DFT results

Crystal & Space group & System & Functional & Remark & Result & measured \\
\hline
InTe & I4/mcm & ε_biax = +3% in the (001) plane & SevenNet-l3i5 (machine-learned potential) & - & lowest optical phonon frequency at Γ (imaginary shown as negative) -28.63 1/cm & - \\
GeSi7 & P-43m & -1% uniaxial strain along [111] & GGA-PBE & without LO-TO splitting & ω_max(Γ) 497 1/cm & - \\
tetragonal ZrO₂ & - & - & rigid-ion Morse (force field) & doubtful: this method may have relaxed the cell to another structure than the given one & K_0 304 GPa & ZrO2 (phase not stated): bulk modulus = 212 GPa \\
LaKO₂ & P6₃/mmc & pressurized to 1 GPa & HSE06@PBE & - & theoretical minimum direct energy gap 2.795 eV & - \\
AlCu & R3̄m & - & GGA-PBE & - & mean atomic volume 13.8 Å^3/atom & AlCu (C2/m): volume = 14.03 Å³/atom (diffraction) \\
ZnO & F4̄3m & ε_biax = -3% in the (110) plane & GGA-PBEsol & - & mean atomic volume 11.5 Å^3/atom & unstrained ZnO (P63mc): volume = 11.90 Å³/atom (298 K, diffraction) \\
BiVAs₂Br₂ & Pmm2 & - & r2SCAN+rVV10 & - & magnetic moment 0.00 μB/atom & - \\
cubic BaTiO₃ & - & [110] axis strained uniaxially by +0.5% & GGA-PBEsol & - & strain energy per atom 0.270 meV/atom; uniaxial stress (+ tensile, − compressive) 1.460 GPa & - \\